## Cr5NiTe6 in P-3m1
DFT-PBE results
cell parameter a: 4.072 Å
cell length c: 18.37 Å
density: 6.826 g/cm³
average distance from each atom to its closest neighbor: 2.793 Å

## MgFeNi3Al5 in P3m1
DFT-PBE results
cell parameter a: 4.064 Å
cell length c: 10.10 Å

## zinc-blende InSb in F-43m, +2% biaxial strain in the (111) plane
DFT-PBE results
cell parameter a: 6.700 Å
density: 5.227 g/cm³
average distance from each atom to its closest neighbor: 2.878 Å
shortest center-to-vertex distance in the Sb coordination polyhedron: 2.878 Å
longest Sb–X distance (X = first-shell neighbor): 2.909 Å
out-of-plane strain normal to (111): -1.116 %
experiment: unstrained InSb (F-43m): a = 6.45 Å; unstrained InSb (zincblende, F-43m): density = 5780 kg/m³ (298 K)

## trigonal ordered Sc0.5Ga0.5N in P3m1, 5 GPa
DFT-PBEsol results
cell parameter a: 3.334 Å
cell length c: 5.155 Å
density: 4.776 g/cm³
average distance from each atom to its closest neighbor: 1.966 Å
Ga-site bond length averaged over the 4 nearest neighbours: 1.976 Å

## tetragonal VSi5C6 in P-4m2, 7.5 GPa
DFT-PBEsol results
cell parameter a: 3.057 Å
cell length c: 13.05 Å
density: 3.586 g/cm³
average distance from each atom to its closest neighbor: 1.869 Å
shortest center-to-vertex distance in the V coordination polyhedron: 1.912 Å
longest V–X distance (X = first-shell neighbor): 1.912 Å

## thortveitite-type indium digermanate, 7.5 GPa
DFT-PBE results
cell parameter a: 6.681 Å
length of lattice vector b: 8.718 Å
cell length c: 4.926 Å
density: 5.753 g/cm³
average distance from each atom to its closest neighbor: 1.817 Å
shortest center-to-vertex distance in the In coordination polyhedron: 2.113 Å
experiment: In2Ge2O7 (C2/m): a = 6.647, b = 8.773, c = 4.918 Å (300 K, X-ray diffraction, on the paper's own axes)

## monoclinic Ga3Al2InSb6 in Cm, -1.6% axial strain in the [100] direction
DFT-PBEsol results
cell parameter a: 6.119 Å
length of lattice vector b: 17.09 Å
cell length c: 6.023 Å
density: 6.569 g/cm³
average distance from each atom to its closest neighbor: 2.833 Å
shortest center-to-vertex distance in the In coordination polyhedron: 2.923 Å

## RuNiSi2 in P21, -1% uniaxial strain along [001]
DFT-PBEsol results
cell parameter a: 4.571 Å
length of lattice vector b: 4.619 Å
cell length c: 4.514 Å
density: 7.523 g/cm³
average distance from each atom to its closest neighbor: 2.361 Å
shortest center-to-vertex distance in the Ru coordination polyhedron: 2.369 Å

## NiCu5 in C2/m, +1% biaxial strain in the (001) plane
DFT-r2SCAN results
cell parameter a: 4.398 Å
length of lattice vector b: 7.630 Å
cell length c: 4.329 Å
density: 9.132 g/cm³
average distance from each atom to its closest neighbor: 2.508 Å
shortest center-to-vertex distance in the Ni coordination polyhedron: 2.504 Å

## orthorhombic TaZrCN in Pmm2, 4 GPa
DFT-PBE results
cell parameter a: 2.884 Å
length of lattice vector b: 3.075 Å
cell length c: 5.386 Å
density: 10.37 g/cm³
average distance from each atom to its closest neighbor: 2.243 Å
Zr-site bond length averaged over the 6 nearest neighbours: 2.348 Å

## PtPdZn2 in Pmmm, +2% biaxial strain in the (001) plane
DFT-PBEsol results
cell parameter a: 2.902 Å
length of lattice vector b: 3.488 Å
cell length c: 5.607 Å
density: 12.64 g/cm³
average distance from each atom to its closest neighbor: 2.667 Å
shortest center-to-vertex distance in the Pt coordination polyhedron: 2.667 Å

## monoclinic GeSi2N4 in P2_1/m, ε_biax = -1.5% in the (001) plane
DFT-PBEsol results
cell parameter a: 7.626 Å
length of lattice vector b: 2.920 Å
cell length c: 7.813 Å
density: 4.035 g/cm³
average distance from each atom to its closest neighbor: 1.741 Å
shortest center-to-vertex distance in the Ge coordination polyhedron: 1.808 Å

## orthorhombic scandium orthotantalate in Cmc2_1, -1.2% axial strain in the [100] direction
DFT-r2SCAN results
cell parameter a: 3.689 Å
length of lattice vector b: 15.81 Å
cell length c: 5.220 Å
density: 6.326 g/cm³
average distance from each atom to its closest neighbor: 1.952 Å
shortest center-to-vertex distance in the Sc coordination polyhedron: 2.069 Å

## rhombohedral InGa5P6 in R3
DFT-PBEsol results
cell parameter a: 6.726 Å
cell length c: 19.19 Å
density: 4.301 g/cm³
average distance from each atom to its closest neighbor: 2.367 Å

## tetragonal ordered Hf0.5Ti0.5O2 in P-4m2, 3 GPa
DFT-r2SCAN results
cell parameter a: 3.464 Å
cell length c: 5.116 Å
density: 7.853 g/cm³
average distance from each atom to its closest neighbor: 1.974 Å
shortest center-to-vertex distance in the Hf coordination polyhedron: 1.997 Å
longest Hf–X distance (X = first-shell neighbor): 1.997 Å
experiment: Hf0.5Ti0.5O2 (Pbcn) at ambient pressure: density = 7.21 g/cm³

## GdCu5In in Pnma
PBE+U results
cell parameter a: 8.353 Å
length of lattice vector b: 5.084 Å
cell length c: 10.56 Å